Computed values

When Mg2GeSiO6 in #9 is calculated with PBEsol (remark: without LO-TO splitting), the highest phonon wavenumber at q = 0 (without LO–TO splitting) is 1007 cm^-1.

We ran PBEsol on PbZnBiH in #156 (remark: without LO-TO splitting) and found that its highest phonon wavenumber at q = 0 (without LO–TO splitting) is 1293 cm^-1.

Experiment gives ZnTe (zinc blende, F-43m) a highest zone-centre phonon of 177 cm⁻¹ (single crystal, 300 K, off-resonance Raman). We ran PBEsol on hexagonal ZnTe in #186 (remark: without LO-TO splitting) and found that its highest phonon wavenumber at q = 0 (without LO–TO splitting) is 184 cm^-1.

When C6Cl2N2S4 in #14 (pressurized to 6 GPa) is calculated with r2SCAN+D3(BJ) (remark: without LO-TO splitting), the highest phonon wavenumber at q = 0 (without LO–TO splitting) is 1590 cm^-1.

We ran LDA on Na2HI in #123 (remark: without LO-TO splitting) and found that its highest phonon wavenumber at q = 0 (without LO–TO splitting) is 334 cm^-1.

We ran PET-MAD-S 1.6 (machine-learned potential) on RbTlP in #12 (remark: without LO-TO splitting) and found that its highest phonon wavenumber at q = 0 (without LO–TO splitting) is 237 cm^-1.

When Sc2InSbO6 in #146 is calculated with SevenNet-0 (machine-learned potential) (remark: without LO-TO splitting), the highest phonon wavenumber at q = 0 (without LO–TO splitting) is 628 cm^-1.

When Cd4HgS4Te in Cm is calculated with SevenNet-0+D3(BJ) (machine-learned potential) (remark: without LO-TO splitting), the highest phonon wavenumber at q = 0 (without LO–TO splitting) is 274 cm^-1.

When HfZrNbN2 in #160 is calculated with PET-OMat-S (machine-learned potential) (remark: without LO-TO splitting), the highest phonon wavenumber at q = 0 (without LO–TO splitting) is 504 cm^-1.

When CdHg2ZnTe4 in #160 is calculated with PET-MAD-S 1.6 (machine-learned potential) (remark: without LO-TO splitting), the highest phonon wavenumber at q = 0 (without LO–TO splitting) is 127 cm^-1.

We ran SevenNet-0 (machine-learned potential) on Rb2LaInTe4 in P2/m (remark: without LO-TO splitting) and found that its highest phonon wavenumber at q = 0 (without LO–TO splitting) is 118 cm^-1.

We ran SevenNet-0 (machine-learned potential) on CeAgAuGa2 in P4/nmm (remark: without LO-TO splitting) and found that its highest phonon wavenumber at q = 0 (without LO–TO splitting) is 217 cm^-1.

We ran PBEsol on HgZnTe2 in #186 (remark: without LO-TO splitting) and found that its highest phonon wavenumber at q = 0 (without LO–TO splitting) is 187 cm^-1.

When MnFe4Ni15 in #123 is calculated with PET-OMat-S (machine-learned potential) (remark: without LO-TO splitting), the highest phonon wavenumber at q = 0 (without LO–TO splitting) is 284 cm^-1.

When MoIr3Si5 in #156 is calculated with PBEsol (remark: without LO-TO splitting), the highest phonon wavenumber at q = 0 (without LO–TO splitting) is 368 cm^-1.

We ran SevenNet-l3i5 (machine-learned potential) on Nb2TaMo6 in #12 (remark: without LO-TO splitting) and found that its highest phonon wavenumber at q = 0 (without LO–TO splitting) is 237 cm^-1.

We ran PBEsol on UPt5Al2 in #139 (remark: without LO-TO splitting) and found that its highest phonon wavenumber at q = 0 (without LO–TO splitting) is 339 cm^-1.

We ran PBEsol on TaNbIr in #69 (remark: without LO-TO splitting) and found that its highest phonon wavenumber at q = 0 (without LO–TO splitting) is 260 cm^-1.

We ran SOGGA11 on Mg3BN3 in #123 (biaxial ε∥ = +1.5%, (100) plane) (remark: without LO-TO splitting) and found that its highest phonon wavenumber at q = 0 (without LO–TO splitting) is 1724 cm^-1.

We ran r2SCAN+D3(BJ) on C6H4N2Se in #14 (pressurized to 3 GPa) (remark: without LO-TO splitting) and found that its highest phonon wavenumber at q = 0 (without LO–TO splitting) is 3235 cm^-1.

We ran BEEF-vdW on K2NaBi in P63/mmc (remark: without LO-TO splitting) and found that its highest phonon wavenumber at q = 0 (without LO–TO splitting) is 170 cm^-1.

When ZrAgGa in #189 is calculated with PBEsol (remark: without LO-TO splitting), the highest phonon wavenumber at q = 0 (without LO–TO splitting) is 209 cm^-1.

When KBaP in #216 is calculated with PET-MAD-S 1.6+D3(BJ) (machine-learned potential) (remark: without LO-TO splitting), the highest phonon wavenumber at q = 0 (without LO–TO splitting) is 189 cm^-1.

We ran PBEsol on Sc4ZrZn5 in #123 (remark: without LO-TO splitting) and found that its highest phonon wavenumber at q = 0 (without LO–TO splitting) is 218 cm^-1.